First-principles data

Cu₂MnSnSe₂S₂ (Fmm2) (1/1 SL) was studied in RPBE (remark: doubtful: it includes the strain energy of another functional's geometry), where its formation enthalpy equals -0.3 eV/atom.
Within PET-OMAD-S+D3(BJ) (machine-learned potential), a 2D sheet of bismuth trisulfide is found to have a formation enthalpy of -0.4 eV/atom.
Li₂SeO₃ (Cc) was studied in DFT-PBE (remark: doubtful: it includes the strain energy of another functional's geometry), where its formation enthalpy equals -1.5 eV/atom. In the lab, Li2SeO3 (phase not stated) shows a formation enthalpy of -1031.8 kJ/mol (298 K, solution calorimetry).
AlGaNP (Pm) (1/1 SL) was studied in DFT-PBEsol (remark: doubtful: it includes the strain energy of another functional's geometry), where its formation enthalpy equals -0.5 eV/atom.
Ge4SSe3 (Pm) was studied in DFT (LDA) (remark: doubtful: it includes the strain energy of another functional's geometry), where its formation enthalpy equals -0.2 eV/atom.
Within PET-OMAD-S+D3(BJ) (machine-learned potential), a sheet of In2SeS is found to have a formation enthalpy of -0.4 eV/atom.
Within AM05, CrNi₃ (Pmmn) (remark: not the ground state; doubtful) is found to have a formation enthalpy of 0.0 eV/atom.
Within SevenNet-0 (machine-learned potential), Li₂F (P3̄m1) is found to have a formation enthalpy of -1.8 eV/atom.
Co₂GeSi (Pmn2₁) was studied in DFT-PBEsol (remark: doubtful: it includes the strain energy of another functional's geometry), where its formation enthalpy equals -0.4 eV/atom.
AlPS₂Se₂ (P4̄) was studied in DFT (LDA) (remark: doubtful: it includes the strain energy of another functional's geometry), where its formation enthalpy equals -0.5 eV/atom.
Within DFT-PBE, a 2D sheet of ZrSeTe (remark: doubtful: it includes the strain energy of another functional's geometry) is found to have a formation enthalpy of -1.0 eV/atom.
Within PET-OMAD-S (machine-learned potential), PdPtTe₂ (P2₁/m) is found to have a formation enthalpy of -0.3 eV/atom.
Cr3Si-type triniobium aluminide was studied in PET-MAD-S 1.6 (machine-learned potential), where its formation enthalpy equals -0.2 eV/atom. In experiments on Nb3Al (Pm-3n), the formation enthalpy is -77 kJ/mol (powder, 298 K, Knudsen effusion vapour pressure).
Within DFT-PBEsol, TaNbSi2C4 (P3m1) (2 + 2 superlattice) is found to have a formation enthalpy of 0.1 eV/atom.
Ti₂Cr₂CN₃ (Cmm2) (2/2 SL) was studied in revTPSS (remark: doubtful: it includes the strain energy of another functional's geometry), where its formation enthalpy equals -1.0 eV/atom.
Within PBEsol+D3, Mg₃Zn₃SSe₅ (Cm) (1/1 SL) (remark: doubtful: it includes the strain energy of another functional's geometry) is found to have a formation enthalpy of -0.9 eV/atom.
Within DFT-PBE, Mg₂Zn₂S₃Te (Pmm2) is found to have a formation enthalpy of -1.0 eV/atom.
Within optB88-vdW, SnGeS₃Se (P3m1) (2/2 SL) is found to have a formation enthalpy of -0.3 eV/atom.
NbWGe₂Si₂ (Cmmm) was studied in DFT-PBE, where its formation enthalpy equals -0.2 eV/atom.
MgCdTe₂ (P4̄m2) was studied in DFT-PBE (remark: doubtful: it includes the strain energy of another functional's geometry), where its formation enthalpy equals -0.7 eV/atom.
A 2D sheet of WSSe was studied in vdW-DF-cx (remark: doubtful: it includes the strain energy of another functional's geometry), where its formation enthalpy equals -0.7 eV/atom.
Within DFT (LDA), disodium oxide (Pn3̄m) is found to have a formation enthalpy of -1.2 eV/atom. Measurements on Na2O (Fm-3m) find a formation enthalpy of -1.431 eV/atom (298.15 K).
AlInGaP₂As (Pmm2) (2/2 SL) was studied in DFT-PBE, where its formation enthalpy equals -0.4 eV/atom.
Within MS2, NaAgSe (P4/nmm) (remark: doubtful: it includes the strain energy of another functional's geometry) is found to have a formation enthalpy of -0.6 eV/atom.